First-principles data

At the DFT (r2SCAN) level, AgAlSnS4 [I-4] (+1.6% biaxial strain in the (001) plane) shows a volume of 24.4 Å³/atom.

At the DFT (r2SCAN) level, orthorhombic CsPSSe₂ [Immm, No. 71] shows a volume of 34.0 Å³/atom.

According to r2SCAN+D3(BJ), KRbRuSe2Cl4 [I-4m2] has a volume of 25.7 Å³/atom.

At the PET-OMat-S (machine-learned potential) level, orthorhombic Hf-Nb compound HfNb₅ [Cmmm, No. 65] shows a volume of 18.9 Å³/atom.

According to DFT (r2SCAN), tetragonal Au₂Ca₂BiSb (gold calcium bismuth antimonide) [P4̄m2, No. 115] has a volume of 26.6 Å³/atom.

At the r2SCAN+D3(BJ) level, GeSe2 [R-3m] (remark: doubtful: it relaxed to a cell whose proportions differ from the given one's by over 8%) shows a volume of 23.3 Å³/atom.

According to hybrid DFT (HSE06), rhombohedral Ba-Rh-Zn compound Ba₂Rh₂Zn [R3̄m, No. 166] (-0.8% biaxial strain in the (0001) plane) has a volume of 33.1 Å³/atom.

According to r2SCAN+SOC, monoclinic InNaRb₂I₂Cl₂ [P2/m, No. 10] has a volume of 38.8 Å³/atom.

According to SevenNet-l3i5 (machine-learned potential), tetragonal Ti-Pd-Zn compound TiPd₃Zn₂ [P4/mmm, No. 123] has a volume of 15.0 Å³/atom.

At the SevenNet-0 (machine-learned potential) level, trigonal Hf₂Nb₃N₄ (hafnium niobium nitride) [P3̄m1, No. 164] shows a volume of 12.2 Å³/atom.

According to hybrid DFT (HSE06), orthorhombic copper germanium selenide (+1% biaxial strain in the (001) plane) has a volume of 22.0 Å³/atom. Measurements on unstrained Cu2GeSe3 (Cc) find a volume of 21.48 Å³/atom (293 K, diffraction).

According to DFT (r2SCAN), monoclinic Lu₂Si₂O₇ (lutetium disilicate) [C2/m, No. 12] (-3% biaxial strain in the (100) plane) has a volume of 12.1 Å³/atom. Measurements on unstrained Lu2Si2O7 (C2/m) find a volume of 12.51 Å³/atom (293 K, diffraction).

According to rVV10, trigonal Ge₄S₃SeTe₄ [P3m1, No. 156] has a volume of 25.8 Å³/atom.

According to rVV10, monoclinic LiSe₈ (lithium selenide) [C2/m, No. 12] has a volume of 26.4 Å³/atom.

According to PET-OMAD-S (machine-learned potential), trigonal Ga₃InPSb₃ [P3m1, No. 156] has a volume of 27.7 Å³/atom.

At the DFT-LDA level, VPtS3Se [P3m1] shows a volume of 17.4 Å³/atom.